Simulation summary

We ran PET-OMat-S (machine-learned potential) on MgMnS$_2$ (Cm) (remark: not the ground state) and found that its mean atomic volume is 18 Å³ per atom.
When ordered Ta$_{0.5}$Nb$_{0.5}$C (Imma) is calculated with PET-MAD-S 1.6 (machine-learned potential), the mean atomic volume is 11 Å³ per atom.
When SiSe$_2$ (Ibam) is calculated with DFT-LDA, the mean atomic volume is 26 Å³ per atom. Experiment gives it a volume of 28.25 Å³/atom (diffraction).
When Cu$_2$SeBr$_2$ (Pmmm) is calculated with DFT-LDA (remark: doubtful: it relaxed to a cell whose proportions differ from the given one's by over 8%), the mean atomic volume is 24 Å³ per atom.
When NaSrIn3P4 (P-43m) (+1% biaxial strain in the (001) plane) is calculated with r2SCAN meta-GGA, the mean atomic volume is 28 Å³ per atom.
When Ti2SiGe (Pmmm) is calculated with DFT-LDA, the mean atomic volume is 14 Å³ per atom.
We ran EAM (force field) on Fe3CoPdNi (Amm2) (-0.75% uniaxial strain along [001]) and found that its mean atomic volume is 12 Å³ per atom.
When Ti$_2$CdPb (Imma) is calculated with PET-OMAD-S (machine-learned potential), the mean atomic volume is 19 Å³ per atom.
We ran DFT (PBEsol) on CuAu-ordered GaP$_{0.5}$As$_{0.5}$ (-1% biaxial strain in the (001) plane) and found that its mean atomic volume is 21 Å³ per atom.
We ran PET-OMat-S (machine-learned potential) on CaCu$_3$Pt$_4$O$_{12}$ (Im-3) and found that its mean atomic volume is 11 Å³ per atom. In the lab, it shows a volume of 10.50 Å³/atom (diffraction).
When W$_2$MoGeSi$_5$ (Cm) (-3% uniaxial strain along [001]) is calculated with DFT (PBE), the mean atomic volume is 14 Å³ per atom.
We ran DFT (PBEsol) on Sr$_2$ZrNbO$_6$ (P4/mmm) and found that its mean atomic volume is 13 Å³ per atom.
When Cu$_3$Ag$_3$Sn$_2$ (P4mm) (at 10 GPa) is calculated with r²SCAN+D3(BJ), the mean atomic volume is 15 Å³ per atom.
When BiVO$_4$ (P4/nbm) (+1.6% uniaxial strain along [100]) is calculated with MACE-MPA-0 (machine-learned potential), the mean atomic volume is 13 Å³ per atom. In the lab, unstrained BiVO4 (Pbcn) shows a volume of 13.51 Å³/atom (diffraction).
When Li$_2$W$_2$O$_7$ (P-1) (+2% biaxial strain in the (001) plane) is calculated with r2SCAN meta-GGA, the mean atomic volume is 13 Å³ per atom. Experiment gives unstrained Li2W2O7 (P-1) a volume of 12.26 Å³/atom (diffraction).
When K3LuI6 (Fm-3m) is calculated with DFT (PBE), the mean atomic volume is 50 Å³ per atom.
We ran MACE-MPA-0 (machine-learned potential) on ScTaO$_2$ (Pnnm) (remark: doubtful: it relaxed to a cell whose proportions differ from the given one's by over 8%) and found that its mean atomic volume is 12 Å³ per atom.
We ran DFT (PBEsol) on Sc$_2$GaAlN$_4$ (P3m1) (+1.6% biaxial strain in the (0001) plane) and found that its mean atomic volume is 13 Å³ per atom.
When Ga$_3$AsSb$_2$ (I-4m2) (-3% biaxial strain in the (001) plane) is calculated with LAK, the mean atomic volume is 27 Å³ per atom.
When Nb$_2$O$_5$ (Pmmn) is calculated with PBE+D3(BJ), the mean atomic volume is 14 Å³ per atom. As measured, Nb2O5 (C2/c) has a volume of 11.91 Å³/atom (diffraction).
We ran EAM (force field) on ZrAg (R-3m) and found that its mean atomic volume is 20 Å³ per atom. When ZrAg (P4/nmm) is measured, the volume is 19.85 Å³/atom (diffraction).
When InAlO3 (P63/mmc) (-1% biaxial strain in the (10-10) plane) is calculated with PET-OMAD-S (machine-learned potential), the mean atomic volume is 11 Å³ per atom.
We ran DFT (PBEsol) on α-Sn2P2O7 (P21/c) and found that its mean atomic volume is 15 Å³ per atom. When Sn2P2O7 (P-1) is measured, the volume is 15.19 Å³/atom (293 K, diffraction).
When ZnSnO$_3$ (R32) (-1% biaxial strain in the (0001) plane) is calculated with PBEsol+D3, the mean atomic volume is 11 Å³ per atom.